Calculated properties

r2SCAN+rVV10 run on InGaAl2AsSb3 [Pm], -2% uniaxial deformation along [010] finished: computed minimum vertical band gap = 0.342 eV
PET-OMat-S (machine-learned potential) run on CrMnB8 [C2/m] (remark: without LO-TO splitting) finished: highest-frequency Γ mode without LO–TO splitting = 925 cm⁻¹
DFT (LDA) run on hafnium tantalum carbide HfTaC2 [P4/mmm], under an applied pressure of 20 GPa finished: average DOS within approximately ±0.2 eV of the Fermi level = 0.255 states/eV per atom
GFN1-xTB (tight binding) run on zinc cadmium gallium oxide ZnCdGa4O8 [F-43m], biaxial ε∥ = -3%, (001) plane finished: V/N = 11.6 A^3/atom
SevenNet-l3i5 (machine-learned potential) run on indium gallium oxide InGaO2 [Cmmm] finished: V/N = 20.1 A^3/atom
PBE+D3(BJ) run on GaIn2NAs2 [I-4m2] finished: enthalpy of formation = -0.03 eV per atom
PET-OMAD-S (machine-learned potential) run on titanium nitride Ti2N [R-3m] (remark: without LO-TO splitting) finished: highest-frequency Γ mode without LO–TO splitting = 617 cm⁻¹
DFT-PBEsol run on TiTaCo6 [P4/mmm] finished: unit cell dimension a = 3.559 angstrom, lattice parameter c = 7.099 angstrom, mass per unit volume = 10.76 g/cm³, average nearest-neighbor distance ⟨dNN⟩ = 2.498 angstrom, minimum first-shell distance around Co = 2.491 angstrom, distance from cobalt to the furthest atom in its first coordination sphere = 2.535 angstrom
DFT-PBE run on magnesium antimonide MgSb2 [I4/mmm] finished: average DOS within approximately ±0.4 eV of the Fermi level = 0.506 states/eV per atom
PET-OMat-S (machine-learned potential) run on La2CoSiO6 [P4/mmm] finished: elastic constant C44 = 67.25 GPa
DFT-PBEsol run on Ni2Cu [I4/mmm], +2% biaxial strain in the (001) plane, other dimensions held finished: average nearest-neighbor distance ⟨dNN⟩ = 2.466 angstrom, minimum first-shell distance around Ni = 2.441 angstrom, distance from nickel to the furthest atom in its first coordination sphere = 2.527 angstrom
hybrid DFT (HSE06) run on hafnium zirconium titanium oxide HfZr2TiO8 [I-4], biaxial ε∥ = +3%, (001) plane finished: computed minimum vertical band gap = 4.898 eV
DFT-PBEsol run on YBaCuFeO5 [P4mm], biaxial ε∥ = -1.2%, (001) plane finished: net magnetic moment μ = 0.48 μB per atom
PBE+U run on EuCr4Al8 intermetallic [I4/mmm] finished: max. atomic spin moment ms = 6.670 μB
PW91 run on Heusler FeCo2Si, biaxial ε∥ = -1%, (001) plane finished: net magnetic moment μ = 1.28 μB per atom [experiment: unstrained FeCo2Si (full Heusler L21, Fm-3m): saturation moment per atom = 1.488 μB]
PW91 run on Zn2NF, two-dimensional crystal (remark: doubtful) finished: work function Φ = 3.77 eV